crystal  space group  case  measured  method  remark  result
DyTh3Pd12  P-3m1  -  -  r²SCAN, for the best-conducting or the mean polarisation  above a zero of ε1 at 0.76 eV that is too damped to count  energy of the lowest plasmon for the best-conducting or the mean polarisation 10.78 eV
(110)-oriented ErMnAl surface  Imma  -  -  r2SCAN  -  surface energy 1.50 J/m²
AgAlSiTe4  I-4  -  -  TASK  -  computed band gap 1.94 eV
ZrOSe  P213  -  -  Boltzmann equation in r²SCAN  -  share of the lattice thermal conductivity that is tunnelling between modes at 300 K by the Boltzmann equation in r2SCAN 2.00 %; ratio of the best direction's lattice thermal conductivity to the worst's at 300 K by the Boltzmann equation in r2SCAN 1.00; lattice thermal conductivity in its worst direction at 300 K by the Boltzmann equation in r2SCAN 8.09 W/(m K); mean width of the phonons, as a share of their frequency, at 300 K by the Boltzmann equation in r2SCAN 0.70 %; mean lattice thermal conductivity at 300 K by the Boltzmann equation in r2SCAN 8.09 W/(m K); mean lattice thermal conductivity in r2SCAN at 300 K in grains of 20 nm 2.89 W/(m K)
(11-20)-oriented Cd4TeS3 surface  R3m  -  -  r2SCAN  -  ionization energy 5.67 eV
orthorhombic LaGaO3  Pnma  -  density 7.208 g/cm³ (perovskite, from unit-cell volume)  r²SCAN+rVV10  -  density 7.25 g/cm³; cohesive energy 6.18 eV/atom
LiPrIn2  Fm-3m  -  -  r²SCAN+rVV10  -  density 6.27 g/cm³; energy above competing phases 74 meV/atom; states at Fermi level 0.28 per eV per atom
Sr3Ga2N4  Pnna  -  -  HSE06  -  magnetic moment 0.00 μB per atom
Ga2GeTe  I-42d  temperature: 900, carriers: electrons, doping: 19  -  r²SCAN's bands with HSE06's correction to the gap (with spin-orbit coupling)  -  computed band gap with spin-orbit coupling 0.86 eV
SrAu2SiSe4  C2221  -  -  r²SCAN+rVV10  -  computed band gap 0.91 eV
ZnTiNb2O8  P2  (100) surface  -  r2SCAN  -  surface energy 1.22 J/m²
LiNbO3-type zinc metatitanate  -  -  -  r2SCAN  -  lattice thermal conductivity in its best direction at 300 K by the Boltzmann equation in r2SCAN 5.67 W/(m K)
(0001)-oriented Zr2RhAl3 surface  R-3m  -  -  r2SCAN  -  surface energy 2.05 J/m²
chalcopyrite ZnSiAs2  I-42d  -  -  AMSET without the carriers' screening of phonons (r²SCAN's bands fitted to HSE06's, with spin-orbit coupling)  -  mobility of holes at 600 K by AMSET 130 cm²/(V s); peak power factor with holes at 600 K by AMSET 40.6 μW/(cm K²); Seebeck coefficient with 10¹⁹ holes per cm³ at 600 K by AMSET 358 μV/K; peak figure of merit with holes at 600 K for an assumed lattice 0.99; mobility of holes at 600 K by AMSET along the second-best axis 121 cm²/(V s); rate at which polar phonons scatter holes in the pure crystal at 600 K 27.2 per ps
BaZnAsF  P4/nmm  -  -  r2SCAN  -  volume 21.4 Å³ per atom
BaGa(BO3)F2  P63/m  -  -  Boltzmann equation in the hybrid HSE06  -  share of the lattice thermal conductivity that is tunnelling between modes at 300 K by the Boltzmann equation in HSE06 15.38 %; ratio of the best direction's lattice thermal conductivity to the worst's at 300 K by the Boltzmann equation in HSE06 1.10; lattice thermal conductivity in its worst direction at 300 K by the Boltzmann equation in HSE06 1.47 W/(m K); mean width of the phonons, as a share of their frequency, at 300 K by the Boltzmann equation in HSE06 3.54 %; mean lattice thermal conductivity in HSE06 at 300 K 1.57 W/(m K)
K2BeSnTe4  I-42m  -  -  r2SCAN  -  formation energy -0.72 eV per atom
NbNi4Ag  F-43m  -  -  r2SCAN  -  formation energy -0.12 eV per atom
KCuS  Pnma  -  -  r²SCAN's bands fitted to HSE06's (with spin-orbit coupling)  -  band gap of the bands used, in HSE06 with spin-orbit coupling 3.07 eV
Cu12Al3Si  P4/mmm  -  -  r2SCAN  -  formation energy -0.16 eV per atom
SrSn3Se4  Cmmm  -  -  HSE06  -  computed least direct gap 0.13 eV
Be2(BO3)F  R-3c  -  -  HSE06  -  computed band gap 8.16 eV
MgHgSi2P4  I-4  -  -  G₀W₀@r²SCAN (with r²SCAN's spin-orbit coupling added)  -  computed least direct gap by G0W0 with spin-orbit coupling 2.33 eV; computed excess of the least direct gap over the band gap by G0W0 with spin-orbit coupling 0.02 eV
Fe2O(SO4)2  C2/m  gap: HSE06, wavelength: 276, period: 110, width: 33, height: 167  -  r²SCAN+U with the gap of HSE06, with independent particles  -  film's refractive index n at 276 nm 2.17; film's extinction coefficient k at 276 nm 0.64
Sr2CoScAsO3  P4/nmm  -  -  Meep, on r²SCAN  -  contrast of the mask's dense lines 100 %; mask's difference in best focus between two pitches 10.7 nm
cristobalite-type BAsO4  I-4  -  volume 11.26 Å³/atom (diffraction)  r²SCAN+rVV10  -  volume 11.2 Å³ per atom
Sr3As4  Fdd2  -  -  r2SCAN  -  electron-phonon coupling λ with 0.1 electrons per atom in r2SCAN 1.19; logarithmic mean energy of the phonons that couple with 0.1 electrons per atom in r2SCAN 7.5 meV; superconducting temperature by anisotropic theory with 0.1 electrons per atom in r2SCAN 8.3 K; superconducting temperature with 0.1 electrons per atom in r2SCAN 7.9 K
Ta3Al2C  P4132  -  -  r2SCAN  -  formation energy -0.53 eV per atom
Fe7Al12  P-1  -  -  r2SCAN  -  density 4.63 g/cm³; energy above competing phases 23 meV/atom; cohesive energy 4.22 eV/atom; states at Fermi level 0.38 per eV per atom
ThTc2Si2  I4/mmm  -  -  r2SCAN  -  formation energy -0.69 eV per atom
AgZn3InS5  P1  -  -  r2SCAN  -  density 4.48 g/cm³; energy above competing phases 15 meV/atom; cohesive energy 3.25 eV/atom
In2Sb2Te5  P-3m1  (0001) surface  -  r²SCAN+rVV10  -  work function 5.05 eV